First-principles data

PBE+D3(BJ) gives the MgIn$_{2}$Sb (010) surface in No. 8 (10.3 Å film) a DOS within ~0.2 eV of E$_{F}$ of 0.409 states/eV per atom.
HSE06@PBE gives the (110) surface of stishovite (SiO2) in P42/mnm (15.0 Å film) a calculated E$_{g}$^dir of 5.839 eV. Measurements on bulk SiO2 (P42/mnm) find an optical gap of 8.75 eV (single crystal, 290 K, optical absorption threshold).
PBE0@PBE predicts that the GaB$_{2}$As$_{3}$ (100) surface in No. 44 (5.4 Å film) has a conduction band minimum below the vacuum level of 4.8 eV.
DFT (PBE) predicts that HfTiSi$_{2}$O$_{8}$ in No. 119 has an enthalpy of formation of -3.0 eV/atom.
DFT-LDA predicts that the zinc-blende SnC (110) surface (5.3 Å film, hydrogen-capped) has a conduction band minimum below the vacuum level of 2.5 eV.
GW (G0W0@PBE) predicts that Zr2TiSiO8 in I-4m2 has a calculated E$_{gap}$ of 5.6 eV.
DFT (PBE) gives a (001) film of LiI (about 15 Å thick, with Ag for the outermost Li) a calculated E$_{gap}$ of 0.9 eV.
HSE06 hybrid DFT gives a 2D sheet of TaNbSeSTe$_{2}$ (remark: doubtful: the step to a band edge, which was taken from another method's bands, may not hold here) a calculated E$_{gap}$ of 0.0 eV.
DFT (PBE) predicts that the zinc-blende Sn$_{0.5}$Ge$_{0.5}$ (110) surface (11.0 Å film, hydrogen-capped) has a z$_{max}$ − z$_{min}$ of the non-H nuclei in the slab of 8.675 Å and a d$_{min}$ (non-H atoms only) of 2.658 Å.
DFT (PBEsol) gives ordered Sn$_{0.125}$Si$_{0.875}$C in No. 8 an enthalpy of formation of -0.1 eV/atom.
DFT (PBEsol) gives the rutile SnO$_{2}$ (001) surface (4.8 Å film) a surface energy σ of 2.2 J m-2.
r2SCAN meta-GGA gives a Mn atom occupying a Cr lattice site in CrCo$_{2}$Si in No. 225 (1 in 8) a substitution energy E$_{sub}$ of -0.8 eV.
SevenNet-0 (machine-learned potential) predicts that BaSrCuO$_{3}$ in No. 44 (remark: without LO-TO splitting) has an ω$_{max}$(Γ) of 466 cm-1.
r2SCAN meta-GGA predicts that a neutral Ge-on-Sn antisite defect in ordered Sn$_{0.25}$Si$_{0.25}$Ge$_{0.5}$ in No. 115 (32-atom cell, from the pure elements) has a defect formation enthalpy ΔH$_{f}$ of -0.1 eV.
DFT-LDA gives a neutral missing Al atom in In$_{2}$AlNP$_{2}$ in No. 156 (24-atom cell) a calculated ε(lowest unoccupied) − ε(highest occupied) of 0.000 eV.
DFT (PBEsol) gives Ga$_{3}$AlP$_{2}$As$_{2}$ in No. 6 a mean atomic volume of 21 Å3/atom.
PET-OMat-S (machine-learned potential) gives Al$_{4}$P$_{2}$NAs in No. 6 a Voigt–Reuss–Hill shear modulus of 46.30 GPa, a VRH-averaged elastic modulus E of 117.8 GPa, a highest Γ-point phonon frequency of the simulation cell of 537.9 cm-1, a mixing energy relative to Al$_{4}$P$_{3}$As and Al$_{4}$N$_{3}$As in the Amm2 structure of 105.2 meV atom⁻¹, a Poisson's ratio (Voigt–Reuss–Hill average) of 0.272 and a calculated Vickers hardness (empirical relation) of 6.992 GPa.
DFT (PBE) gives a P atom occupying a C lattice site (site 2 of 2) in HfC in No. 186 (1 in 16) a calculated largest gap near E$_{F}$ of 0.558 eV and a calculated ε(lowest unoccupied) − ε(highest occupied) of 0.000 eV.
DFT (PBEsol) gives a neutral Ga vacancy (site 2 of 3) in GaAlN2 in Cm (24-atom cell) a maximum local spin moment of 0.439 Bohr magnetons.
SevenNet-0 (machine-learned potential) predicts that ordered NiGe$_{0.625}$Si$_{0.375}$ in No. 6 has an enthalpy of formation of -0.4 eV/atom.
DFT (PBE) gives a neutral missing Co atom (site 2 of 3) in Fe$_{6}$Co$_{5}$Ni in No. 47 (24-atom cell) an avg. 1NN radial relaxation around the defect (+ outward, − inward) of -0.103 Å and a maximum host-atom displacement of 0.103 Å.
DFT (PBE) predicts that the (0001) surface of ScZn3 in P63/mmc (8.6 Å film) has a vacuum work function of 3.9 eV.
DFT (PBEsol) predicts that the SnGeSi (100) surface in No. 12 (18.7 Å film, hydrogen-capped) has an E$_{surf}$ with the bulk solid and H$_{2}$ molecules as reference states of 0.452 J m-2.
DFT (PBE) predicts that Ru$_{2}$CuAl in No. 31 has an enthalpy of formation of -0.1 eV/atom.